First-principles data

| crystal | space group | observed | functional | B0 [GPa] |
|---|---|---|---|---|
| MoReC | P63mc | - | r²SCAN | 355 |
| BaAlSn | P6_3/mmc | - | r²SCAN | 40 |
| RhPtZn2 | Fm-3m | - | PBE | 177 |
| NaNO3 | P63/m | NaNO3 (R-3c): bulk modulus 26.7 GPa | r²SCAN | 16 |
| Na2AgBi | Cmme | - | r²SCAN+rVV10 | 24 |
| VRh3Ge2 | Pmc2_1 | - | r²SCAN | 185 |
| TlPb2ScS4 | Cmmm | - | r²SCAN+rVV10 | 61 |
| V5MoGe2B | Amm2 | - | r²SCAN | 200 |
| NaCeSi2N4 | I-4 | - | PBE | 138 |
| CrTaSiO6 | P4_2nm | - | r²SCAN+U | 259 |
| LaPtAg2 | Cmcm | - | PBE | 84 |
| LuPtSn | F-43m | - | r²SCAN | 111 |
| TaNiSi | P-62m | - | r²SCAN | 230 |
| Ti2TaNb3 | P4mm | - | PBE | 145 |
| KTi4As5 | P-6m2 | - | r²SCAN | 80 |
| ScIn7 | Fm-3m | - | r²SCAN | 52 |
| Rb2O | P-3m1 | - | r²SCAN+rVV10 | 11 |
| fluorite-type PtSn2 | - | - | r²SCAN | 106 |
| CoMnN2 | I-42d | - | r²SCAN | 171 |
| Li4RuO5 | I4/m | - | r²SCAN | 97 |
| NaIn5Se5S3 | R3m | - | r²SCAN+rVV10 | 57 |
| Li2SiTeO6 | C2 | - | r²SCAN+rVV10 | 113 |
| TaPtSi | P-62m | - | r²SCAN | 238 |
| B1 CeS | - | bulk modulus 82 GPa | PBE | 87 |